Computed values

When vacancy-ordered double perovskite rubidium hexachlorostannate(IV) is calculated with SevenNet-0 (machine-learned potential), the V/N is 31.9 A^3/atom. Experimentally, it has a volume of 28.94 Å³/atom (diffraction).

When SrAl2B2S7 [No. 155] is calculated with DFT (PBEsol), the V/N is 26.3 A^3/atom.

When ordered InTe0.5S0.5 [No. 69] (biaxial ε∥ = +2%, (010) plane) is calculated with DFT (PBEsol), the V/N is 28.8 A^3/atom.

When MgCdZn3Se5 [R3m] is calculated with DFT (PBEsol), the theoretical density is 4.980 g/cc, the mean nearest-neighbour (NN) spacing is 2.472 Å, the a-axis lattice constant is 4.080 Å, the length of lattice vector c is 50.48 Å and the ⟨dNN⟩ (Se site, 4-fold coordination) is 2.509 Å.